L12 NbZn3: calculated and measured properties

Lattice constant a: calculated: PBEsol 3.878 Å; r2SCAN 3.901 Å; PBE 3.932 Å | lab: 3.934 Å (diffraction); 3.932 Å (Cu3Au type)
Volume: calculated: N12 14.8 Å³/atom; LDA 13.9 Å³/atom; PBEsol 14.58 Å³/atom; optB88-vdW 15.41 Å³/atom; SevenNet-0 (machine-learned potential) 15.38 Å³/atom; MACE-MPA-0 (machine-learned potential) 15.35 Å³/atom; r2SCAN 14.85 Å³/atom; HISS 14.96 Å³/atom; r2SCAN+rVV10 14.68 Å³/atom; PBE 15.21 Å³/atom; mBEEF 14.56 Å³/atom; HSE06 15.13 Å³/atom; PET-OMat-S (machine-learned potential) 15.31 Å³/atom; rVV10 15.47 Å³/atom | lab: 15.22 Å³/atom (diffraction)